Calculated properties

formula	space group	method	mean atomic volume [Å3/atom]	measured
Th2SbN2	I4/mmm	r²SCAN+rVV10	22.6	volume = 22.25 Å³/atom (diffraction)
AcPd2Ge2	I4/mmm	PBEsol	19.9	-
KRh2As2	I4/mmm, #139	r²SCAN+rVV10	20.9	-
Ru2SeS3	R-3	r²SCAN+rVV10	15.5	-
Ta4MoFe	P-3m1, #164	r²SCAN	16.5	-
CaAg3Ge	P4/nmm, #129	r²SCAN+rVV10	20.5	-
MgZr3C2	P63/mmc	r²SCAN	17.2	-
NaSn5	P-42_1m, #113	r²SCAN	30.1	-
Mg6Sn2Ge	P-3m1, #164	r²SCAN	24.3	-
Li4Ba3As4	Immm, #71	r²SCAN+rVV10	24.0	-
mullite-type Al5O6(BO3)	-	r²SCAN	10.9	volume = 10.91 Å³/atom (diffraction)
TlLaTe2	R-3m, #166	r²SCAN+rVV10	37.3	-
KBaBi2O6	I-42m, #121	r²SCAN	15.6	-
CaAl2Si6O16	P1, #1	r²SCAN	13.3	-
Pd2AsTe	P21/c	r²SCAN	19.7	-
La2OSe2	P2_1/c, #14	r²SCAN+rVV10	24.5	-
CaNb2O4	Pbcm, #57	r²SCAN	12.6	volume = 12.55 Å³/atom (diffraction)
Nd2(SO4)3 (neodymium sulfate)	C2/c, #15	HSE06	14.2	volume = 13.85 Å³/atom (diffraction)
LiPd3In4	Im-3m, #229	r²SCAN	17.5	-
B2 ScCu	-	r²SCAN	16.9	volume = 17.26 Å³/atom (diffraction)
MgZnS2	Pna2_1, #33	HSE06	21.4	-
Ti3OsB4	Amm2, #38	r²SCAN	10.1	-
tetradymite-type Bi2Te2Se	R-3m	r²SCAN+rVV10	33.2	-
Ba2ZnAs2	Ibam, #72	r²SCAN+rVV10	30.2	volume = 30.14 Å³/atom (200 K, diffraction)
Sr2Bi2O2Te3	C2/m, #12	r²SCAN	28.7	-
Ho2MgFe3	R-3m	r²SCAN	18.1	-
LiZn2GaS4	I-42m, #121	r²SCAN	19.6	-
Ba3P2S8 (barium orthothiophosphate)	P-3m1, #164	HSE06	26.0	-
arsenopyrite-type rhodium diantimonide	-	r²SCAN	22.2	volume = 21.58 Å³/atom (diffraction)
CdGa2S4 (cadmium thiogallate)	I-4, #82	HSE06+D3	21.8	volume = 22.37 Å³/atom (diffraction)
Cu2HgGeSe2S2	C2	HSE06	21.8	-
K2SnO2	P-1, #2	r²SCAN+rVV10	21.2	-